formula; symmetry; system; experiment; theory; remark; result
LiNbO3-type InFeO3; R3c; Cd-for-Fe substitution (Cd_Fe), Cd doping level: 25%; -; revTPSS; not the ground state; "density of states N(E) averaged over approximately EF ± 0.4 eV 0.203 states/eV per atom; spin polarization ratio near the Fermi energy -68.38 %; total magnetic moment per cell 12.01 μB; maximum site-projected spin moment 3.995 μB"
antiperovskite Ti3AlC; -; -; -; DFT-PBE; -; density of states N(E) averaged over approximately EF ± 0.4 eV 0.637 states/eV per atom
manganese zinc telluride Mn2ZnTe3; P-3m1; neutral Mn on the Te site (Mn_Te) (next to 3 Mn and 3 Zn), supercell of 24 atoms; -; DFT-PBEsol; -; "density of states N(E) averaged over approximately EF ± 0.4 eV 0.632 states/eV per atom; spin polarization ratio near the Fermi energy -16.70 %; total magnetic moment per cell 32.81 μB; maximum site-projected spin moment 3.806 μB"
intermetallic MgAl2; I4/mmm; neutral vacancy on the Al sublattice (V_Al), supercell of 27 atoms; -; revTPSS; -; density of states N(E) averaged over approximately EF ± 0.4 eV 0.423 states/eV per atom
hafnium niobium nitride HfNbN2; P-3m1; neutral vacancy on the N sublattice (V_N) (next to 6 Hf), supercell of 32 atoms; -; DFT (LDA); -; density of states N(E) averaged over approximately EF ± 0.4 eV 0.301 states/eV per atom
intermetallic Ti2Rh3Co3; P-4m2; -; -; DFT-PBE; -; "density of states N(E) averaged over approximately EF ± 0.4 eV 1.188 states/eV per atom; spin polarization ratio near the Fermi energy -17.23 %; maximum site-projected spin moment 0.702 μB"
intermetallic RuRhAl2; P4/mmm; neutral vacancy on the Ru sublattice (V_Ru), supercell of 32 atoms; -; DFT-PBE; doubtful; density of states N(E) averaged over approximately EF ± 0.4 eV 0.358 states/eV per atom
antiperovskite La3InC; -; -; -; DFT-PBEsol; -; density of states N(E) averaged over approximately EF ± 0.4 eV 0.736 states/eV per atom
fluorite-type titanium(II) hydride; -; neutral N at an interstitial site (N_i), supercell of 48 atoms; -; DFT-PBE; -; density of states N(E) averaged over approximately EF ± 0.4 eV 0.441 states/eV per atom
Ni2Ge; Pnma; -; -; rVV10; -; density of states N(E) averaged over approximately EF ± 0.4 eV 0.493 states/eV per atom
barium strontium niobium oxide Ba2SrNb3O9; P-3m1; -; -; DFT-r2SCAN; -; density of states N(E) averaged over approximately EF ± 0.4 eV 0.241 states/eV per atom
TaNbW2Se8; P-6m2; neutral Se vacancy (site 4 of 4), 36-atom cell; -; PBE+D3(BJ); -; density of states N(E) averaged over approximately EF ± 0.4 eV 0.419 states/eV per atom
Ge2Si9C; P3m1; Bi substituting for Ge (next to 3 C and 1 Si), 1 in 6; -; LAK; doubtful: the average over energy may be far from the value at the Fermi level itself, and can even change the other way; density of states N(E) averaged over approximately EF ± 0.4 eV 0.094 states/eV per atom
In2PAs; R-3m; Si substituting for P, 1 in 7; -; DFT-PBE; -; density of states N(E) averaged over approximately EF ± 0.4 eV 0.509 states/eV per atom
dipalladium silicide; P31m; Al-for-Si substitution (Al_Si) (site 2 of 2), 1 of 9 replaced; -; DFT-PBEsol; -; density of states N(E) averaged over approximately EF ± 0.4 eV 0.256 states/eV per atom
CeMg2Si2-type BaPd2As2; -; Sb-for-As substitution (Sb_As), Sb doping level: 25%; -; TPSS; -; density of states N(E) averaged over approximately EF ± 0.4 eV 0.516 states/eV per atom
intermetallic LiMgPt4; P-6; neutral Pt on the Mg site (Pt_Mg), supercell of 36 atoms; -; DFT-PBEsol; -; density of states N(E) averaged over approximately EF ± 0.4 eV 0.634 states/eV per atom
TaSiC2; P3m1; neutral Ta vacancy, 36-atom cell; -; DFT-r2SCAN; -; density of states N(E) averaged over approximately EF ± 0.4 eV 0.241 states/eV per atom
Hf2CN; P4/mmm; S-for-N substitution (S_N), S doping level: 12.5%; -; AM05; -; density of states N(E) averaged over approximately EF ± 0.4 eV 0.222 states/eV per atom
AlB2-type zirconium boride; P6/mmm; Cl-for-B substitution (Cl_B), 1 of 16 replaced; -; DFT-r2SCAN; -; density of states N(E) averaged over approximately EF ± 0.4 eV 0.199 states/eV per atom
ordered Hf0.5Ti0.5N; P-6m2; -; -; DFT (LDA); -; density of states N(E) averaged over approximately EF ± 0.4 eV 0.290 states/eV per atom
moncheite (platinum ditelluride); -; neutral Pt interstitial (Pt_i), supercell of 27 atoms; -; DFT-PBE; -; density of states N(E) averaged over approximately EF ± 0.4 eV 0.435 states/eV per atom
RbCd4As3; R-3m; C substituting for As (4-fold site), 16.7% C; -; DFT-r2SCAN; doubtful; density of states N(E) averaged over approximately EF ± 0.4 eV 0.204 states/eV per atom
rocksalt scandium(III) nitride; Fm-3m; -; -; DFT-PBEsol; -; "density of states N(E) averaged over approximately EF ± 0.4 eV 0.040 states/eV per atom; Hill-averaged shear modulus GH 166.5 GPa; VRH Young's modulus 396.8 GPa; single-crystal elastic constant C11 429.9 GPa; single-crystal elastic constant C12 106.3 GPa; single-crystal elastic constant C44 169.8 GPa"
lanthanum chromium germanide LaCrGe3; P63/mmc; -; ordered moment = 1.4 μB (hexagonal perovskite, for Cr, 5 K, neutron powder diffraction); DFT-PBEsol; -; "density of states N(E) averaged over approximately EF ± 0.4 eV 0.401 states/eV per atom; spin polarization ratio near the Fermi energy -14.07 %; maximum site-projected spin moment 1.365 μB"
ordered NiPt2Ge0.5Si2.5; Pm; -; -; DFT (LDA); -; density of states N(E) averaged over approximately EF ± 0.4 eV 0.257 states/eV per atom
germanium; P63/mmc; -; -; GFN1-xTB (tight binding); -; density of states N(E) averaged over approximately EF ± 0.4 eV 0.471 states/eV per atom
ordered RbAg4Te1.5Se1.5; Pmm2; -; -; DFT-PBEsol; -; density of states N(E) averaged over approximately EF ± 0.4 eV 0.350 states/eV per atom
Au2Ag3Cu3; P4mm; -; -; WC; -; density of states N(E) averaged over approximately EF ± 0.4 eV 0.259 states/eV per atom
platinum bismuth telluride PtBiTe; P213; -; -; DFT-PBEsol; -; density of states N(E) averaged over approximately EF ± 0.4 eV 0.457 states/eV per atom
orthorhombic PtSi; Pnma; (010) surface, 7.2 Å film; -; DFT-r2SCAN; -; density of states N(E) averaged over approximately EF ± 0.4 eV 0.372 states/eV per atom
silver aluminum ditelluride; R-3m; -; -; RPBE; -; density of states N(E) averaged over approximately EF ± 0.4 eV 0.306 states/eV per atom